crystal, space group, system, method, V/N [A^3/atom], lab value
ZB AsGa, -, -, GGA-PBE, 24, volume = 22.59 Å³/atom (diffraction)
KTaO3, Pm-3m, -1% biaxial strain in the (001) plane, GGA-PBEsol, 12, "unstrained KTaO3 (Pm-3m): volume = 12.69 Å³/atom (298 K, diffraction)"
ZB InP, -, -, GGA-PBEsol, 25, volume = 25.27 Å³/atom (diffraction)
tetragonal MoO4Sr, -, -, PET-OMAD-S (machine-learned potential), 14, volume = 14.59 Å³/atom (diffraction)
In, I4/mmm, +1% biaxial strain in the (001) plane, GGA-PBEsol, 26, unstrained In (I4/mmm): volume = 26.02 Å³/atom (diffraction)
γ-BrCu, -, at 1 GPa, PBE+D3, 22, BrCu (F-43m) at ambient pressure: volume = 23.09 Å³/atom (diffraction)
B2 AuZn, Pm-3m, -, GGA-PBEsol, 15, volume = 15.58 Å³/atom (diffraction)
AuIn2, Fm-3m, at 4 GPa, PET-OMAD-S (machine-learned potential), 22, AuIn2 (Fm-3m) at ambient pressure: volume = 22.91 Å³/atom (diffraction)
CaWO4, I41/a, -, GGA-PBE, 14, volume = 13.03 Å³/atom (diffraction)
cubic Na2O, Fm-3m, -, GGA-PBEsol, 14, volume = 14.25 Å³/atom (diffraction)
AlGaN2, R-3m, -, PET-OMAD-S (machine-learned potential), 9, -
pyrite-type NiAs2, Pa-3, -, GGA-PBEsol, 16, volume = 16.01 Å³/atom (diffraction)
antifluorite Li2Se, Fm-3m, at 4 GPa, GGA-PBEsol, 16, Li2Se (Fm-3m) at ambient pressure: volume = 18.05 Å³/atom (diffraction)
rock-salt RbH, Fm-3m, -, rSCAN, 27, volume = 27.50 Å³/atom (diffraction)
GaSb-I, -, +1.5% biaxial strain in the (110) plane, GGA-PBE, 31, -
Ti3Al, P63/mmc, at 4.5 GPa, GGA-PBEsol, 16, "Ti3Al (P63/mmc) at ambient pressure: volume = 16.72 Å³/atom (300 K, diffraction)"
trigonal NbSiTa, P3m1, -, r²SCAN, 18, -
AlWCAs, P3m1, -, LAK, 16, -
Nb, Im-3m, at 3 GPa, EAM (force field), 18, Nb (Im-3m) at ambient pressure: volume = 17.98 Å³/atom (diffraction)
rock salt CHf, Fm-3m, -1% biaxial strain in the (001) plane, GGA-PBEsol, 12, -
tetragonal perovskite O3PbTi, -, at 12 GPa, GGA-PBEsol, 11, "O3PbTi (P4mm) at ambient pressure: volume = 12.66 Å³/atom (90 K, diffraction)"
B2 PdCu, Pm-3m, +3% biaxial strain in the (110) plane, GGA-PBEsol, 13, unstrained PdCu (Pm-3m): volume = 13.34 Å³/atom (diffraction)
VNbCB, R3m, -, MACE-MPA-0 (machine-learned potential), 11, -
trigonal Al2C2Ta3Ti, P3m1, -, GGA-PBEsol, 14, -